DFT results

rev-vdW-DF2 predicts that orthorhombic Al$_2$PbPtSr (Fmm2, #42) has a calculated VBM–CBM gap of 0.00 eV. HSE06 hybrid DFT predicts that CaPt2B2C (I4/mmm) (on the lattice of SrPt2B2C) has a calculated VBM–CBM gap of 0.00 eV. mBEEF gives cubic CRh$_3$Sm (Pm-3m, #221) (remark: doubtful: the cell isn't fully relaxed) a calculated VBM–CBM gap of 0.00 eV. BEEF-vdW gives trigonal C$_4$SiTiW$_2$ (P3m1, #156) a calculated VBM–CBM gap of 0.00 eV. DD-RSH-CAM predicts that monoclinic AuKPRb (P2$_1$/m, #11) has a calculated VBM–CBM gap of 2.01 eV. DD-r2SCANH gives Na2TaBiO6 (R3) (+1.6% biaxial strain in the (10-10) plane, other dimensions held) a calculated VBM–CBM gap of 2.89 eV. HSE06 hybrid DFT predicts that trigonal CdO$_3$Zn$_2$ (P31m, #157) has a calculated VBM–CBM gap of 1.77 eV. HSE06 hybrid DFT gives orthorhombic AsSeZr (Immm, #71) a calculated VBM–CBM gap of 0.00 eV. DD-r2SCANH+SOC gives trigonal Ca$_3$Ga$_3$Ge$_2$O$_{14}$Sb (P321, #150) a calculated VBM–CBM gap of 6.72 eV. HISS gives hexagonal C$_2$GaSiTi$_4$ (P-6m2, #187) a calculated VBM–CBM gap of 0.00 eV. rMS-RPBEl gives cubic AlMoNiRu (F-43m, #216) (using the TiRuNiAl cell parameters) a calculated VBM–CBM gap of 0.00 eV. vdW-DF-C09 predicts that HfMoNiSi2 (I-4m2) has a calculated VBM–CBM gap of 0.00 eV. optB88-vdW gives orthorhombic Ag$_2$CdPbSe$_2$Te$_2$ (Fmm2, #42) a calculated VBM–CBM gap of 0.00 eV. HSE06 hybrid DFT gives rhombohedral NbS$_2$ (R-3m, #166) a calculated VBM–CBM gap of 0.00 eV. In experiments on NbS2 (P63/mmc), the band gap is 0 eV (a metal, no gap). MS-B86bl gives tetragonal Cu$_4$S$_4$Zr (I-42m, #121) (+1.6% biaxial strain in (110), no Poisson relaxation) a calculated VBM–CBM gap of 1.76 eV. r2SCAN0 gives rhombohedral AsGa$_2$In$_2$P$_3$ (R3m, #160) (at 2 GPa) a calculated VBM–CBM gap of 1.63 eV. WC gives 2H-Au a calculated VBM–CBM gap of 0.00 eV. In experiments on Au (phase not stated), the band gap is 0 eV (a metal, no gap). DFT-LDA gives tetragonal Cu$_2$STe (P-4m2, #115) (+2.4% biaxial strain in (100), no Poisson relaxation) a calculated VBM–CBM gap of 0.00 eV. HSE06 hybrid DFT predicts that monoclinic Na$_2$S$_3$SeSnZn (Cm, #8) has a calculated VBM–CBM gap of 2.13 eV. RS-DDH predicts that monoclinic GeKMg$_3$P$_4$Rb (P2, #3) (uniaxial strain ε = +2.4% along [001]) has a calculated VBM–CBM gap of 1.91 eV. DFT (PBEsol) predicts that Si7C (Amm2) (+3.38% shear strain between [100] and [001]) has a calculated VBM–CBM gap of 0.00 eV. DSH gives layered hexagonal MgMoN$_2$ (biaxially strained by -3% in the (10-10) plane) a calculated VBM–CBM gap of 1.22 eV. DFT (PBEsol) gives orthorhombic MgO$_3$Ti (Cmcm, #63) (using the MgSiO$_3$ cell parameters) a calculated VBM–CBM gap of 1.54 eV. Measurements on unstrained MgO3Ti (geikielite, R-3) find a band gap of 3.7 eV. DFT-LDA predicts that tetragonal RuTaZr (I4mm, #107) has a calculated VBM–CBM gap of 0.00 eV.